Calculated properties

Task: estimate the r2SCAN meta-GGA result for Co1 Ge1 Pt3 Si3 (space group Pm, #6) (-1.5% isotropic strain within the (001) plane).
Answer: average volume per atom 14.2 Å³/atom

Task: estimate the GW (G₀W₀@PBE) result for stishovite (SiO2) (space group P42/mnm, #136).
Answer: theoretical E_g^dir 8.218 eV
As measured, SiO2 (P42/mnm) has an optical gap of 8.75 eV (single crystal, 290 K, optical absorption threshold).

Q: What does DFT (PBEsol) give for ordered Sn0.5Ge0.5S0.25Se0.75 (space group R-3m, #166) (+1.6% isotropic strain within the (0001) plane)?
A: The strain perpendicular to the (0001) plane is -1.506 %.

Task: estimate the HSE06@PBE result for Cl3 K2 Na1 (space group I4/mmm, #139) (-3% biaxial strain in (001), no Poisson relaxation).
Answer: theoretical bandgap 6.34 eV

Q: What does GLLB-SC give for a 2D sheet of ordered HfS1.5Se0.5?
A: The electron effective mass is 0.45 m_0.

Task: estimate the DFT (PBEsol) result for Co1 Cu1 Mn1 Pb1 (space group F-43m, #216).
Answer: net magnetic moment μ 0.99 μ_B/atom

Task: estimate the DFT (PBE) result for wurtzite CuCl.
Answer: average volume per atom 20.1 Å³/atom
In experiments on it, the volume is 21.25 Å³/atom (diffraction).

Q: What does optB88-vdW give for Fe1 Pd3 (space group Pm-3m, #221) (at the lattice parameters of Ni3Fe)?
A: The average DOS within approximately ±0.2 eV of the Fermi level is 0.915 states/eV per atom, the avg. Fermi velocity v_F is 3.044 10⁵ m/s, the spin polarisation near the Fermi level is -52.87 % and the largest atomic spin magnetic moment is 2.937 μ_B.
Experiment gives unstrained Fe1 Pd3 (AuCu3 type, Pm-3m) an ordered moment of 2.73 μB (for Fe, literature value, atomic order possibly incomplete).